Calculations on ZnCdP4 (#9) with DFT (r2SCAN) yield a volume of 22.1 Å³/atom.
Calculations on TlBiS4 (P4/mcc) (no spin) with r²SCAN+rVV10 yield a volume of 23.6 Å³/atom.
With r²SCAN+D4, we obtain for GaGeSe (#166) a volume of 24.2 Å³/atom.
With DFT (r2SCAN), we obtain for BeZr2Sc2Y2B11 (#6) (no spin) a volume of 11.1 Å³/atom.
With r²SCAN+rVV10, we obtain for WYB4 (#65) a volume of 10.6 Å³/atom.
With r²SCAN+rVV10, we obtain for Sc2Si2O7 (#14) a volume of 11.2 Å³/atom. As measured, Sc2Si2O7 (C2/m) has a volume of 11.47 Å³/atom (diffraction).
With DFT (r2SCAN), we obtain for YLa2Po3 (#164) a volume of 35.0 Å³/atom.
With r²SCAN+U+rVV10, we obtain for MoLiOF4 (#85) a volume of 12.2 Å³/atom.
With r²SCAN+rVV10, we obtain for IrTaSi (#216) a volume of 17.2 Å³/atom. As measured, IrTaSi (Pnma) has a volume of 14.64 Å³/atom (diffraction).
Calculations on o-RuMoP with DFT (r2SCAN) yield a volume of 13.5 Å³/atom.
Calculations on Hf3B2C2 (#166) with DFT (r2SCAN) yield a volume of 11.4 Å³/atom.
With DFT (r2SCAN), we obtain for HfNb6Mo5 (P3m1) a volume of 17.1 Å³/atom.